{"formula": "PbPdF4", "sg": "I4/mcm", "case": "point defect Fe_Pd, on 1 of 4 sublattice sites", "xc": "PBEsol", "calculated widest band gap in the vicinity of the Fermi level [eV]": 0.730, "calculated energy gap between occupied and unoccupied states [eV]": 0.000}
{"formula": "AlB6N7", "sg": "C2", "case": "point defect v_Al×, 56-atom simulation cell", "xc": "HISS", "calculated widest band gap in the vicinity of the Fermi level [eV]": 2.939, "calculated energy gap between occupied and unoccupied states [eV]": 2.365, "net magnetic moment of the simulation cell (spin only) [μ_B]": 3, "largest on-site spin moment [μ_B]": 0.483}
{"formula": "Ba2Nb2O7", "sg": "Cmc2_1", "case": "point defect Hf_Nb (6-fold site), on 1 of 8 sublattice sites", "xc": "HSE06", "calculated widest band gap in the vicinity of the Fermi level [eV]": 1.777, "calculated energy gap between occupied and unoccupied states [eV]": 1.766, "net magnetic moment of the simulation cell (spin only) [μ_B]": 1, "largest on-site spin moment [μ_B]": 0.506}
{"formula": "Ag2CdSiS4", "sg": "Pmn2_1", "xc": "DD-PBE0", "calculated widest band gap in the vicinity of the Fermi level [eV]": 2.335, "calculated energy gap between occupied and unoccupied states [eV]": 2.335, "expt.": "band gap 2.56 eV (powder, diffuse reflectance)"}
{"formula": "Mg3Cd2HgTe6", "sg": "Cm", "case": "point defect Hg_Te× (site 5 of 6), 36-atom simulation cell", "xc": "LAK", "calculated widest band gap in the vicinity of the Fermi level [eV]": 1.386, "calculated energy gap between occupied and unoccupied states [eV]": 1.386}
{"formula": "Ga3PSb2", "sg": "Pmm2", "case": "point defect As_Sb (site 3 of 3), on 1 of 8 sublattice sites", "xc": "HSE06", "calculated widest band gap in the vicinity of the Fermi level [eV]": 0.636, "calculated energy gap between occupied and unoccupied states [eV]": 0.636}
{"formula": "alpha-MoO3", "case": "point defect Fe_Mo, with 25% iron", "xc": "vdW-DF-cx+U", "calculated widest band gap in the vicinity of the Fermi level [eV]": 0.621, "calculated energy gap between occupied and unoccupied states [eV]": 0.000, "expt.": "undoped MoO3 (orthorhombic layer structure, Pbnm, Pnma): band gap 3.05 eV (298 K)"}
{"formula": "CaWO4", "sg": "C2/c", "case": "point defect Mg_Ca, on 1 of 4 sublattice sites", "xc": "HISS", "calculated widest band gap in the vicinity of the Fermi level [eV]": 6.409, "calculated energy gap between occupied and unoccupied states [eV]": 6.409}
{"formula": "ScNbO4", "sg": "Pnc2", "case": "point defect Mo_Nb, on 1 of 4 sublattice sites", "xc": "HSE06", "calculated widest band gap in the vicinity of the Fermi level [eV]": 2.074, "calculated energy gap between occupied and unoccupied states [eV]": 2.019, "net magnetic moment of the simulation cell (spin only) [μ_B]": 1, "largest on-site spin moment [μ_B]": 0.572, "expt.": "undoped ScNbO4 (monoclinic wolframite-type, P2/c): band gap 4.8 eV (powder, UV-vis diffuse reflectance)"}
{"formula": "ordered InTe0.5Se0.5", "sg": "P-3m1", "case": "point defect Xe_i×, 32-atom simulation cell", "xc": "GW (G₀W₀@r²SCAN)", "calculated widest band gap in the vicinity of the Fermi level [eV]": 0.650, "calculated energy gap between occupied and unoccupied states [eV]": 0.650}
{"formula": "BaAg2Te2", "sg": "Pnma", "case": "point defect Bi_Te (site 2 of 2), on 1 of 16 sublattice sites", "xc": "HSE06", "calculated widest band gap in the vicinity of the Fermi level [eV]": 1.077, "calculated energy gap between occupied and unoccupied states [eV]": 0.000}
{"formula": "Ga4P2AsSb", "sg": "P2221", "case": "Si substituting for As, 1 in 4", "xc": "PBEsol", "calculated widest band gap in the vicinity of the Fermi level [eV]": 0.409, "calculated energy gap between occupied and unoccupied states [eV]": 0.000}
{"formula": "MgGa2SnAs4", "sg": "I-42m", "case": "point defect Ge_Ga, on 1 of 8 sublattice sites", "xc": "r2SCAN", "calculated widest band gap in the vicinity of the Fermi level [eV]": 0.480, "calculated energy gap between occupied and unoccupied states [eV]": 0.000}
{"formula": "CaLa2O4", "sg": "Fd-3m", "case": "point defect P_O, on 1 of 16 sublattice sites", "xc": "r2SCAN", "calculated widest band gap in the vicinity of the Fermi level [eV]": 1.933, "calculated energy gap between occupied and unoccupied states [eV]": 0.827}
{"formula": "BiAsSe3", "case": "2D sheet", "xc": "r2SCAN", "calculated widest band gap in the vicinity of the Fermi level [eV]": 1.009, "calculated energy gap between occupied and unoccupied states [eV]": 1.009}
{"formula": "ScInAlN3", "sg": "P2/m", "case": "Sn substituting for Al, 1 in 4", "xc": "HSE06", "calculated widest band gap in the vicinity of the Fermi level [eV]": 1.174, "calculated energy gap between occupied and unoccupied states [eV]": 0.000}
{"formula": "Mg2Zn5S6Se", "sg": "R3m", "case": "point defect In_Zn (site 5 of 5), on 1 of 15 sublattice sites", "xc": "HSE06", "calculated widest band gap in the vicinity of the Fermi level [eV]": 1.879, "calculated energy gap between occupied and unoccupied states [eV]": 0.000}
{"formula": "Zn7S4Se3", "sg": "R3", "case": "point defect v_S× (site 2 of 2), 28-atom simulation cell", "xc": "HSE06", "calculated widest band gap in the vicinity of the Fermi level [eV]": 2.718, "calculated energy gap between occupied and unoccupied states [eV]": 2.718}
{"formula": "AlB2N3", "sg": "P6_3mc", "case": "point defect In_Al, with 12.5% indium", "xc": "HSE06", "calculated widest band gap in the vicinity of the Fermi level [eV]": 4.639, "calculated energy gap between occupied and unoccupied states [eV]": 4.639}
{"formula": "rutile SnO2", "sg": "P4_2/mnm", "xc": "DD-r²SCANH", "calculated widest band gap in the vicinity of the Fermi level [eV]": 3.721, "calculated energy gap between occupied and unoccupied states [eV]": 3.721, "expt.": "band gap 3.6 eV (300 K, optical)"}
{"formula": "YScInN3", "sg": "C2", "case": "point defect Ti_In (site 1 of 2), on 1 of 6 sublattice sites", "xc": "r²SCAN+rVV10", "calculated widest band gap in the vicinity of the Fermi level [eV]": 1.454, "calculated energy gap between occupied and unoccupied states [eV]": 0.000}
{"formula": "Ca2MgPAs", "sg": "Cmc2_1", "xc": "r²SCANh", "calculated widest band gap in the vicinity of the Fermi level [eV]": 2.181, "calculated energy gap between occupied and unoccupied states [eV]": 2.181}
{"formula": "Cd4Zn2Se3Te3", "sg": "P3m1", "case": "point defect Hg_Cd (site 4 of 4), on 1 of 12 sublattice sites", "xc": "HSE03", "calculated widest band gap in the vicinity of the Fermi level [eV]": 0.846, "calculated energy gap between occupied and unoccupied states [eV]": 0.846}
{"formula": "Sr2AlBiO6", "sg": "P2_1/c", "case": "point defect Sn_Al, on 1 of 4 sublattice sites", "xc": "HSE06", "calculated widest band gap in the vicinity of the Fermi level [eV]": 2.187, "calculated energy gap between occupied and unoccupied states [eV]": 0.000}